DFT results

formula	space group	case	method	result	lab value
ZrTi6N7	C2/m	+0.8% biaxial strain in the (001) plane	r²SCAN	cell parameter a 13.38 Å; cell length b 3.058 Å; c 7.424 Å; theoretical density 5.631 g cm⁻³; mean nearest-neighbour distance 2.113 Å; min. Ti–1NN distance 2.069 Å	-
RhNiAl2	P4/mmm, No. 123	at p = 3 GPa	GGA-PBE	cell parameter a 2.945 Å; c 5.833 Å; theoretical density 7.076 g cm⁻³; mean nearest-neighbour distance 2.525 Å; min. Ni–1NN distance 2.507 Å; distance from nickel to the furthest atom in its first coordination sphere 2.507 Å	-
InAlCO	P3m1, No. 156	ε_biax = -2.4% in the (0001) plane	GGA-PBEsol	cell parameter a 3.337 Å; c 5.502 Å; theoretical density 5.314 g cm⁻³; mean nearest-neighbour distance 1.983 Å; min. Al–1NN distance 1.920 Å; distance from aluminum to the furthest atom in its first coordination sphere 1.979 Å	-
Zn2SeS	P3m1	P3m1 order with 25% unlike pairs	GGA-PBEsol	cell parameter a 3.884 Å; c 12.73 Å; theoretical density 4.826 g cm⁻³; mean nearest-neighbour distance 2.360 Å	-
Ni3Fe	Pmmn, No. 59	-	GGA-PBEsol	cell parameter a 3.996 Å; cell length b 4.937 Å; c 4.285 Å; theoretical density 9.110 g cm⁻³; mean nearest-neighbour distance 2.450 Å; min. Fe–1NN distance 2.458 Å	-
hcp Pt	-	ε_biax = +4.5% in the (0001) plane	GGA-PBEsol	cell parameter a 2.850 Å; c 4.421 Å; theoretical density 20.83 g cm⁻³; mean nearest-neighbour distance 2.756 Å; min. Pt–1NN distance 2.756 Å; distance from platinum to the furthest atom in its first coordination sphere 2.850 Å	unstrained Pt (native platinum, Fm-3m): density 21.5 g/cm³
Si2N2O	Cmc21	+1% biaxial strain in the (100) plane	GGA-PBEsol	cell parameter a 8.892 Å; cell length b 5.576 Å; c 4.916 Å; theoretical density 2.730 g cm⁻³; mean nearest-neighbour distance 1.673 Å; min. Si–1NN distance 1.632 Å	Si2N2O (Cmc21): a = 8.891, b = 5.478, c = 4.83 Å (diffraction, on the paper's own axes); unstrained Si2N2O (sinoite, Cmc21): density 2.84 g/cm³
GaAl2N3	P3m1, No. 156	ε_biax = +2% in the (0001) plane	GGA-PBE	cell parameter a 3.210 Å; c 7.654 Å; theoretical density 4.029 g cm⁻³; mean nearest-neighbour distance 1.923 Å; min. Al–1NN distance 1.900 Å; distance from aluminum to the furthest atom in its first coordination sphere 1.948 Å	-
ordered Mg0.5Cd0.5S0.5Te0.5	R3m, No. 160	ε_biax = +0.5% in the (11-20) plane	GGA-PBE	cell parameter a 4.361 Å; c 21.67 Å; theoretical density 4.155 g cm⁻³; mean nearest-neighbour distance 2.631 Å; min. Te–1NN distance 2.790 Å; distance from tellurium to the furthest atom in its first coordination sphere 2.834 Å	-
InAlO3	R32, No. 155	ε_biax = -0.8% in the (11-20) plane	GGA-PBEsol	cell parameter a 5.170 Å; c 13.50 Å; theoretical density 6.007 g cm⁻³; mean nearest-neighbour distance 1.962 Å; min. Al–1NN distance 1.909 Å; distance from aluminum to the furthest atom in its first coordination sphere 1.979 Å	-
ZrSi2O6	C222, No. 21	-	GGA-PBEsol	cell parameter a 5.188 Å; cell length b 9.919 Å; c 6.011 Å; theoretical density 2.613 g cm⁻³; mean nearest-neighbour distance 1.660 Å; min. Zr–1NN distance 1.948 Å	-
SnMoSe4	P-3m1, No. 164	-	PBE+D3(BJ)	cell parameter a 3.506 Å; c 24.84 Å; theoretical density 6.663 g cm⁻³; mean nearest-neighbour distance 2.646 Å; min. Mo–1NN distance 2.580 Å; distance from molybdenum to the furthest atom in its first coordination sphere 2.583 Å	-